Simulation summary

According to MACE-MPA-0 (machine-learned potential), GaBN2 [P3m1] has a C44 of 79.94 GPa, a Poisson's ratio from the Hill-averaged bulk and shear moduli of 0.322, a Vickers hardness (empirical model) of 11.97 GPa, an isotropic aggregate VP of 7.639 km/s, a polycrystalline shear wave velocity of 3.912 km/s and a Debye temperature ΘD from the average sound velocity of 634.3 K. According to PBEsol+DMFT, RhNi3Cu4 intermetallic [I4/mmm] (pressurized to 5 GPa) has a calculated VBM–CBM gap of 0.00 eV. According to MACE-MPA-0+D3(BJ) (machine-learned potential), MgAl2SnO6 [P-3m1] (remark: without LO-TO splitting) has a maximum zone-center phonon frequency (no LO-TO splitting) of 894 cm^-1. According to PET-MAD-S 1.6 (machine-learned potential), CuAl2NSe2 [I-4m2] has a bulk elastic modulus of 103 GPa. At the r2SCAN+D3(BJ) level, Mo2SSe3 [P3m1] (-1.5% biaxial strain in the (0001) plane) shows an E(ε) − E(0) of 7.224 meV atom⁻¹ and a mean in-plane normal stress in the tension-positive convention of -3.830 GPa. According to SCAN, LaAu2GeSb [P4/nmm] has a mean density of states in a window of roughly ±0.2 eV centred on EF of 0.314 states/eV per atom. At the PBEsol level, Ga2AlSb2As [C222_1] shows a directionally averaged hole effective mass (harmonic mean) of 0.080 m₀, a Voigt–Reuss–Hill shear modulus of 33.60 GPa, a polycrystalline Young's modulus (Hill) of 84.37 GPa, a Poisson's ratio from the Hill-averaged bulk and shear moduli of 0.255 and a Vickers hardness (empirical model) of 5.074 GPa. According to BEEF-vdW, silver neptunium oxide (Ag4NpO5) [I4/m] has an atomic volume of 15.5 Å3/atom. At the HSEsol level, Nb3In intermetallic [Pm-3n] (uniaxially strained by +1.5% along [110]) shows a mean density of states in a window of roughly ±0.2 eV centred on EF of 1.025 states/eV per atom. According to r²SCAN, scandium gallium aluminum nitride (Sc3GaAl2N6) [Cm] (uniaxially strained by -0.8% along [001]) has an a of 11.40 Å, a unit-cell parameter b of 3.369 Å, a unit-cell edge length c of 7.636 Å, a calculated density of 3.906 g/cm³, a mean distance to the closest neighbouring atom of 1.960 Å and a smallest first-neighbour distance of scandium of 2.029 Å. According to LDA, ZrTa6C7 [C2/m] (remark: doubtful: it includes the strain energy of another functional's geometry) has a formation energy per atom of -0.73 eV atom⁻¹. At the LDA level, MnZn3Pt12 intermetallic [Im-3m] shows a mean density of states in a window of roughly ±0.4 eV centred on EF of 0.796 states/eV per atom, a spin polarisation of the electronic states near the Fermi level of 11.65 % and a largest atomic spin magnetic moment of 3.460 Bohr magnetons. At the LDA level, C20H14N2O8 [P-1] (at 4 GPa) shows a calculated VBM–CBM gap of 1.50 eV. According to rMS-RPBEl, MnCoCd2 intermetallic [P4/mmm] has a mean density of states in a window of roughly ±0.2 eV centred on EF of 0.370 states/eV per atom, a mean magnitude of the group velocity on the Fermi surface of 6.802 10⁵ m/s, a spin polarisation of the electronic states near the Fermi level of -13.44 % and a largest atomic spin magnetic moment of 3.934 Bohr magnetons. At the PBEsol level, Cs2PdNiH6 [P-3m1] shows a bulk elastic modulus of 26 GPa. According to MACE-MPA-0 (machine-learned potential), MoW6Al intermetallic [P4/mmm] has a bulk elastic modulus of 299 GPa. At the SevenNet-0 (machine-learned potential) level, vanadium nitride (V4N) [Pm-3m] shows a lowest optical phonon frequency at Γ (imaginary shown as negative) of 102.8 cm^-1. According to HSE06, C6H18Cr2N12 [R-3] (+1.6% uniaxial strain along [1-100], other dimensions held) has a magnetic moment per atom of 0.16 Bohr magnetons per atom. According to PBEsol+DMFT, titanium oxide (Ti4O5) [I4/m] (+2% isotropic strain within the (001) plane) has a calculated VBM–CBM gap of 0.00 eV. As measured, CF4 (C2/c) at ambient pressure has a volume of 13.28 Å³/atom (diffraction). According to r2SCAN+D3(BJ), CF4 phase II (pressurized to 4 GPa) (remark: doubtful: two programs disagree under rVV10) has an atomic volume of 10.1 Å3/atom. At the LDA (VWN) level, Pr2Fe2O3Se2 [I4/mmm] shows a calculated VBM–CBM gap of 0.00 eV. According to DD-r2SCANH, indium scandium oxide (In3ScO6) [R-3] has a calculated VBM–CBM gap of 4.15 eV. According to HSE06+D3, CO2 [Pbcn] (pressurized to 0.5 GPa) has a longest center-to-vertex distance in the O coordination polyhedron of 1.162 Å and a volume strain εV of -6.031 %. At the PBEsol level, chromium platinum phosphide (CrPt5P) [P4/mmm] (ferromagnetic configuration) shows an atomic volume of 14.8 Å3/atom.